Computed values

CrB-type YGe by DFT (r2SCAN) => lowest zone-center optical phonon frequency (negative if imaginary) 109.1 1/cm
TiSiS4 (space group I41/amd) by DFT (r2SCAN) (remark: doubtful) => average high-frequency dielectric constant 11.76, n_avg (long-wavelength limit, mean over directions) 3.430
gamma-TaNO, ε_biax = +1.2% in the (100) plane by DFT-PBEsol => lowest zone-center optical phonon frequency (negative if imaginary) 64.06 1/cm, average high-frequency dielectric constant 7.530, n_avg (long-wavelength limit, mean over directions) 2.744
AlPbTe3 (space group P-31m) by vdW-DF3-opt2 => volume 31.7 A^3/atom
pyrite FeS2 (space group Pa-3) by DFT-PBEsol (remark: without LO-TO splitting) => top zone-centre optical mode 443 1/cm; vs measured: highest zone-centre phonon 430 cm⁻¹ (pyrite, cubic, single crystal, 300 K, micro-Raman)
TeO2 (space group Fdd2), at 10 GPa by hybrid DFT (HSE06) => calculated band-gap energy 4.43 eV; vs measured: TeO2 (amorphous) at ambient pressure: optical gap 3.37 eV
In2Ga3AsBi4 (space group R3m) by HSE12s => D(E) averaged from about 0.2 eV below to about 0.2 eV above E_F 0.077 states/eV per atom
HfW4S10 (space group C2/m) by hybrid DFT (HSE06) => calculated band-gap energy 0.00 eV
Cu2CdSnS2Se2 (space group C2), -0.75% biaxial strain in the (001) plane by PET-OMAD-S (machine-learned potential) (remark: without LO-TO splitting) => top zone-centre optical mode 321 1/cm
H4NF (space group P-43m), under +1.5% shear between [110] and [001] by hybrid DFT (HSE06) => mean distance to the closest neighbouring atom 1.159 angstrom, minimum distance from N to its nearest neighbors 1.032 angstrom, distance from nitrogen to the furthest atom in its first coordination sphere 1.036 angstrom
ordered TaNbVAs0.5P2.5 (space group Cm) by hybrid DFT (HSE06) => D(E) averaged from about 0.4 eV below to about 0.4 eV above E_F 0.212 states/eV per atom
Sr2Ca2Sb2S (space group I4/mmm) by DFT-PBEsol (remark: doubtful) => static k value 32.4